Crystal; Symmetry; System; Functional; Result; observed
NaAgO2; No. 63; -; r²SCAN+rVV10; theoretical min. direct gap 1.20 eV; -
Ruddlesden-Popper Sr2ZrO4; -; -; a learned potential, harmonic, on a structure that the potential relaxed and DFT didn't; "wavenumber of the lowest-lying q = 0 optical phonon computed with an ML potential (negative for an unstable mode) 48 1/cm; ω_max(Γ) (MLIP, no LO-TO splitting) 619 1/cm; MLIP-predicted frequency of the softest cell-doubling mode (negative for an unstable mode) -127 1/cm; most negative phonon frequency (MLIP, 0 if no imaginary modes) -127 1/cm; highest phonon frequency from a machine-learned interatomic potential 869 1/cm"; -
Rb2NaVO4; No. 82; -; HSE06; theoretical band gap 5.54 eV; -
Ba9Sr11O20; No. 123; -; r2SCAN; "shear modulus μ 45 GPa; E-modulus 114 GPa"; -
CuCrVO5; No. 15; -; r²SCAN+U; mean atomic volume 11.4 Å³/atom; -
RbLu2ScO5; No. 187; -; r²SCAN+rVV10; ΔH_f -3.44 eV per atom; -
CoOF; No. 31; -; r²SCAN+U; decomposition energy ΔE_d (compound minus competing phases) 89 meV per atom; -
NaMg2GaS4; No. 82; -; r2SCAN; mean atomic volume 23.0 Å³/atom; -
Ag2RuNbO6; No. 5; -; HSE06; "theoretical min. direct gap 2.24 eV; theoretical density 6.11 g/cc"; -
Li2Ni3SnO8; C2/m; -; r²SCAN+U; "site magnetic moment (max.) 0.98 Bohr magnetons; magnetisation μ_0M 0.16 T; min(E_non-FM) − E_FM 4 meV per magnetic atom"; -
LiAlS2; No. 33; -; r2SCAN; "ν of the most intense IR absorption 446 1/cm; maximum IR mode intensity 373 km/mol per formula unit; total IR intensity per unit volume 22.49 km/mol per Å³; fraction of the total IR intensity in the strongest line 21 %; maximum zone-center phonon frequency without the nonanalytic correction 474 1/cm"; -
Ta4TeBr; P4mm; -; r²SCAN+rVV10; mean atomic volume 21.1 Å³/atom; -
Heusler Au2HfIn; -; -; r2SCAN; "theoretical density 14.93 g/cc; decomposition energy ΔE_d (compound minus competing phases) 66 meV per atom; atomisation energy per atom 4.34 eV per atom; total density of states (TDOS) at E_F 0.27 per eV per atom"; -
K2B12H12; Ama2; no spin; r2SCAN; theoretical band gap 5.37 eV; -
RbSrF3; Pm-3m; -; r2SCAN; net spin moment 0.00 μ_B/atom; -
LiAlP2S6; No. 15; -; HSE06; theoretical min. direct gap 3.84 eV; -
LiMgTiRuO6; No. 146; -; r2SCAN; "site magnetic moment (max.) 1.46 Bohr magnetons; magnetisation μ_0M 0.00 T; min(E_non-FM) − E_FM -42 meV per magnetic atom"; -
2H-AuAlO2; No. 194; -; HSE06; theoretical band gap 1.78 eV; -
orthorhombic perovskite CaCrO3; -; -; r2SCAN; "site magnetic moment (max.) 1.57 Bohr magnetons; magnetisation μ_0M 0.00 T; min(E_non-FM) − E_FM -24 meV per magnetic atom"; ordered moment 1.2 μB (for Cr, at a low temperature, by neutron diffraction, on a powder)
CsNiF3; Pm-3m; -; r²SCAN+U; theoretical density 5.61 g/cc; -
Li9Pd2O4F5; No. 71; -; HSE06; theoretical band gap 3.58 eV; -
Y3Rh9Sn3Si2; No. 189; -; r2SCAN; ΔH_f -0.93 eV per atom; -
RbAg4Br5; No. 82; -; r2SCAN; net spin moment 0.00 μ_B/atom; -
HgB2S4; No. 14; -; r²SCAN+rVV10; "theoretical density 4.04 g/cc; decomposition energy ΔE_d (compound minus competing phases) 14 meV per atom; atomisation energy per atom 4.06 eV per atom"; -
Be2BCN; No. 194; -; HSE06; net spin moment 0.00 μ_B/atom; -
HgSiO2; No. 227; -; r²SCAN with spin-orbit coupling; "r²SCAN spin-splitting energy ΔE at the VBM 0.000 meV; valence-band-edge Rashba constant calculated with r²SCAN 0.00 eV Å; r²SCAN spin-splitting energy ΔE at the CBM 0.000 meV; CBM Rashba splitting parameter calculated with r²SCAN 0.00 eV Å; valley splitting energy at the top of the valence band with the r2SCAN meta-GGA 0.000 meV"; -
Ba2BiO3I; P3m1; -; r²SCANh; mean atomic volume 31.9 Å³/atom; -
TlLuS2; No. 166; -; PBE; ΔH_f -1.46 eV per atom; -
MgOsF6; No. 148; -; r2SCAN; "theoretical density 5.35 g/cc; decomposition energy ΔE_d (compound minus competing phases) 0 meV per atom; atomisation energy per atom 4.49 eV per atom"; -
Ta11W3Pd2Se2; P4mm; -; r²SCAN+rVV10; mean atomic volume 17.4 Å³/atom; -
BiPtOsO6; No. 149; -; r2SCAN; net spin moment 0.00 μ_B/atom; -
La4Y2Pb2C; No. 139; -; r²SCAN+rVV10; "theoretical density 7.66 g/cc; decomposition energy ΔE_d (compound minus competing phases) 52 meV per atom; atomisation energy per atom 4.95 eV per atom; total density of states (TDOS) at E_F 0.76 per eV per atom"; -